DFT (r2SCAN) gives Ti3VMo in P21/m (without spin polarization) an average volume per atom of 15.9 Å^3/atom.
DFT (r2SCAN) gives La4Ni3Ir in Pmm2 an average volume per atom of 23.1 Å^3/atom.
r2SCAN+rVV10 gives Hg16Zn8CSe24 in P1 (without spin polarization) an average volume per atom of 26.0 Å^3/atom.
DFT (r2SCAN) predicts that HgS2O7 in P-1 has an average volume per atom of 15.2 Å^3/atom.
In experiments on Al2SiO5 (Pnma), the volume is 10.38 Å³/atom (298 K, diffraction). DFT (r2SCAN) gives sillimanite (Al2SiO5) in Pnma an average volume per atom of 10.4 Å^3/atom.
r2SCAN+U predicts that Ba(VO)2(AsO4)2 in P21/c has an average volume per atom of 13.9 Å^3/atom.
When LaFeO3 (Pnma) is measured, the volume is 12.11 Å³/atom (diffraction). r2SCANh predicts that orthorhombic lanthanum ferrite in Pnma has an average volume per atom of 12.1 Å^3/atom.
In the lab, Fe2O3 (R-3c) shows a volume of 10.06 Å³/atom (diffraction). DFT (r2SCAN) gives alpha-Fe2O3 in R-3c an average volume per atom of 10.0 Å^3/atom.
DFT (r2SCAN) predicts that Fe31IrPd32 in I4/mmm has an average volume per atom of 13.7 Å^3/atom.
Experiment gives CaAl2O4 (P21/c) a volume of 12.73 Å³/atom (diffraction). DFT (r2SCAN) predicts that calcium ferrite-type CaAl2O4 in Pnma has an average volume per atom of 9.4 Å^3/atom.
DFT (r2SCAN) predicts that Heusler Ni2TaAl has an average volume per atom of 13.1 Å^3/atom.
r2SCAN+rVV10 gives Ti4CoPd in P4/mmm an average volume per atom of 15.0 Å^3/atom.